Calculated properties

Task: estimate the DFT (LDA) result for the point defect Li_Ni (9-fold site) in YNiAl in P31m, #157 (1 out of 9) (remark: doubtful: it includes the strain energy of another functional's geometry).
Answer: substitution energy 1.38 eV

Task: estimate the DFT (LDA) result for the (11-20) surface of Al2CS in R3m (8.5 Å film).
Answer: surface energy σ 1.30 J m-2

Q: What does DFT-r2SCAN give for Ba₂YNbO₆ (barium yttrium niobate) in Fm3̄m, #225?
A: The average volume per atom is 15.1 Å^3/atom.
Experiment gives Ba2YNbO6 (Fm-3m) a volume of 14.99 Å³/atom (diffraction).

Task: estimate the DFT-HSE06 result for the (110) surface of InAlN2 in I-42d (10.0 Å film).
Answer: E_vac − E_CBM 3.90 eV